Formula, Space group, Case, Method, Remark, Result, measured
rhombohedral ordered AlSe0.5S0.5, R3m, R3m order with 33% unlike pairs, PBE+D3(BJ), -, volume 23 Å³ per atom, -
monoclinic ordered Si0.5Ge2.5N4, Pm, -, GGA-PBE, doubtful, hole mass (harmonic mean over directions) 8.626 m_e, -
GeInSbTe4, -, "two-dimensional (2D) nanosheet, on the lattice of GeBiSbTe4", HSE06, doubtful, ionization energy 5.6 eV, -
monoclinic K2WO4, C2/m, "+1.6% biaxial strain in the (001) plane, other dimensions held", GGA-PBEsol, -, calculated smallest direct gap 4.689 eV, -
orthorhombic ordered Cd0.8Zn0.2Te, Imm2, -, r²SCAN, -, formation energy -0.6 eV per atom, -
tetragonal TiAl, P4/nmm, -, optB86b-vdW, -, density of states within about 0.2 eV of the Fermi level 0.955 states/eV per atom; mean Fermi velocity 2.968 10⁵ m/s, -
TiZr3O8, I4/mmm, at 4 GPa, r²SCAN, -, lattice constant a 4.998 Å; lattice constant c 9.989 Å; density 5.983 g/cm³; mean distance to the nearest neighbour 2.134 Å; shortest distance from Ti to its first shell of neighbours 2.118 Å; longest distance from Ti to its first shell of neighbours 2.118 Å, -
trigonal ordered Mg0.5Zn0.5O, P3m1, +2% biaxial strain in the (0001) plane, PET-OMat-S (machine-learned potential), -, volume 13 Å³ per atom, -
WVS4, -, "two-dimensional (2D) nanosheet, on the lattice of WMoS4", GGA-PBE, -, density of states within about 0.2 eV of the Fermi level 0.498 states/eV per atom, -
orthorhombic Fe2CoNi5, Pmmm, -2.4% biaxial strain in the (100) plane, SevenNet-0 (machine-learned potential), -, "energy relative to the unstrained cell 6.151 meV/atom; mean in-plane stress, positive in tension -3.729 GPa", -
rhombohedral MgNiO2, R-3m, -, GGA-PBEsol, without LO-TO splitting, highest zone-center phonon 534 cm⁻¹, -
trigonal LaYO3, P3m1, -, BLYP, -, volume 16 Å³ per atom, -
rhombohedral ZnO, R3m, -, GGA-PBEsol, -, density 5.740 g/cm³; mean distance to the nearest neighbour 1.969 Å; lattice constant a 3.221 Å; lattice constant c 39.29 Å; mean distance from the O site to its 4 nearest neighbours 1.970 Å, "ZnO (zincite, P63mc): density 5.6 g/cm³ (synthetic)"
10H-SiC, P3m1, +2% uniaxial strain along [0001], GGA-PBEsol, -, mean transverse strain -0.174 %, -
tetragonal ordered Ge0.2Si0.8C, I-4m2, -, PET-OMat-S (machine-learned potential), -, bulk modulus 199 GPa, -
tetragonal SnZnO2, P4mm, -, vdW-DF-cx, -, volume 16 Å³ per atom, -
trigonal TlAl2, P-3m1, -, SevenNet-l3i5 (machine-learned potential), doubtful: it relaxed to a cell whose proportions differ from the given one's by over 8%; without LO-TO splitting, highest zone-center phonon 221 cm⁻¹, -
tetragonal AlAsO4, P-421m, -, PET-OMat-S (machine-learned potential), -, volume 9 Å³ per atom, AlAsO4 (P3121): volume 13.66 Å³/atom (diffraction)
B2 HfRu, Pm-3m, -, GGA-PBE, without LO-TO splitting, highest zone-center phonon 163 cm⁻¹, -
hexagonal FeGe, -, -, GGA-PBE, -, formation energy -0.1 eV per atom, -
orthorhombic ordered W0.5Mo0.5Se3, Pmma, at 2 GPa, PBE+D3(BJ), -, volume 30 Å³ per atom, -
rhombohedral ordered Mg0.5Zn0.5SiO3, R3, -, SevenNet-l3i5 (machine-learned potential), -, lowest optical phonon at the zone centre (negative if imaginary) 152.6 cm⁻¹, -
AuIn2, Fm-3m, -, GGA-PBEsol, -, volume 23 Å³ per atom, volume 22.91 Å³/atom (diffraction)
trigonal ordered Mg0.5Zn0.5Te, P3m1, -, GGA-PBE, -, density 4.479 g/cm³; mean distance to the nearest neighbour 2.724 Å; lattice constant a 4.474 Å; lattice constant c 14.75 Å; mean distance from the Te site to its 4 nearest neighbours 2.749 Å, -
tetragonal Cs2AgSbCl6, P4/mmm, -, GGA-PBE, -, calculated band gap 0.0 eV, -
HfTaSe4, -, "two-dimensional (2D) nanosheet, +2% biaxial strain in its plane", WC, -, density of states within about 0.2 eV of the Fermi level 0.411 states/eV per atom, -
tetragonal NbRu, -, +1% uniaxial strain along [110], GGA-PBE, -, "density of states within about 0.2 eV of the Fermi level 1.166 states/eV per atom; mean Fermi velocity 4.616 10⁵ m/s; energy relative to the unstrained cell 0.742 meV/atom; uniaxial stress, positive in tension 1.552 GPa", -
CoSb2O6, P42/mnm, -, GGA-PBE, -, calculated band gap 0.0 eV, "optical gap 1.82 eV (powder, UV-visible spectroscopy)"
In2Al2As3P, Pmm2, -, r²SCAN, -, energy relative to the Fmm2 order 0.178 meV/atom, -
orthorhombic Nb2WRuO8, Cmm2, "+2% biaxial strain in the (001) plane, other dimensions held", PET-OMat-S (machine-learned potential), -, "energy relative to the unstrained cell 14.32 meV/atom; mean in-plane stress, positive in tension 9.148 GPa", -
VCl2, C2/m, -, PBE+D3(BJ), -, calculated band gap 1.3 eV, -
rhombohedral KSe3I, R3m, on the lattice of KS3I, PBE+D4, -, calculated band gap 0.3 eV, -